Compound  Symmetry  System  Theory  Remark  Result  experimental value
AlTiGeN  P-6m2, No. 187  -1% biaxial strain in the (0001) plane  rev-vdW-DF2  -  volume per atom 16.2 Å^3/atom  -
cubic GeTe  Fm-3m, No. 225  -  GGA-PBEsol  -  ΔH_f -0.09 eV atom⁻¹  GeTe (R3m): formation enthalpy = -33.5 kJ/mol
Li2MnF5  C2/c, No. 15  +2% uniaxial strain along [010], other dimensions held  PBEsol+U  not the ground state  largest on-site spin moment 3.701 μB  -
Ba2InNbO6  Amm2, No. 38  -  revPBE  -  theoretical E_gap 1.86 eV  -
Cd6ZnSTe6  Cm  -  GGA-PBEsol  -  hole eff. mass (directional harmonic avg.) 0.145 mₑ  -
PbHfMoO6  F-43m, No. 216  -  PET-MAD-S 1.6 (machine-learned potential)  -  lowest ω_opt(Γ) (< 0 if imaginary) -90.74 cm^-1  -
MgO  -  -1.6% biaxial strain in the (001) plane  GGA-PBE  -  density ρ 3.570 g/cm³; ⟨d_NN⟩ 2.089 angstrom; shortest bond length from Mg to its first coordination sphere 2.089 angstrom; maximum distance from Mg to its first-shell neighbors 2.147 angstrom; out-of-plane strain normal to (001) 1.109 %  unstrained MgO (periclase, Fm-3m): density = 3.6 g/cm³ (specific gravity)
rutile TiO2  P42/mnm  -0.8% uniaxial strain along [001]  GGA-PBE  -  average electronic part of the relative permittivity 7.863; long-wavelength refractive index n_∞ averaged over polarisation directions 2.804  unstrained TiO2 (rutile, P42/mnm): electronic permittivity = 7, refractive index = 2.616 (at 589 nm, lower of two principal indices)
LuY2O4Cl  P4/mmm, No. 123  at 9 GPa  GGA-PBE  doubtful  hole eff. mass (directional harmonic avg.) 1.120 mₑ  -
In2TeS  Ima2, No. 46  -  SCAN  -  theoretical E_gap 0.19 eV  -
γ-Ge3N4  Fd-3m, No. 227  -  LDA  -  a 8.184 angstrom; density ρ 6.638 g/cm³; ⟨d_NN⟩ 1.914 angstrom  a = 8.213 Å (powder, X-ray diffraction), density = 6.57 g/cm³ (γ, spinel)
Sr2Bi  I4/mmm, No. 139  -  PET-MAD-S 1.6 (machine-learned potential)  -  volume per atom 39.1 Å^3/atom  volume = 36.98 Å³/atom (diffraction)
portlandite (CaH2O2)  -  +1.5% biaxial strain in the (0001) plane, other dimensions held  GW (G₀W₀@LDA)  -  theoretical E_gap 6.82 eV  -
rocksalt NiO  -  +1.6% biaxial strain in the (110) plane  r²SCAN  not the ground state  largest on-site spin moment 1.696 μB  unstrained NiO (Fm-3m): ordered moment = 2 μB (for Ni, bulk)
Cd4S3Se  Cm, No. 8  at 2 GPa  PET-OMAD-S (machine-learned potential)  -  volume per atom 24.8 Å^3/atom  -
BiInN2  P4/mmm, No. 123  -  PET-MAD-S 1.6 (machine-learned potential)  -  Hill shear modulus 83.98 GPa; E_VRH 212.6 GPa; elastic stiffness constant C11 261.0 GPa; elastic stiffness constant C12 94.24 GPa; elastic stiffness constant C13 96.42 GPa; elastic stiffness constant C33 267.4 GPa  -